How well do first-principles methods describe Ba2Nb6O15(TeO3)2 (C2/m)?

### Volume
| source | value | notes |
|---|---|---|
| DFT-r2SCAN | 14.77 Å³/atom | calculated |
| experiment | 14.57 Å³/atom | diffraction |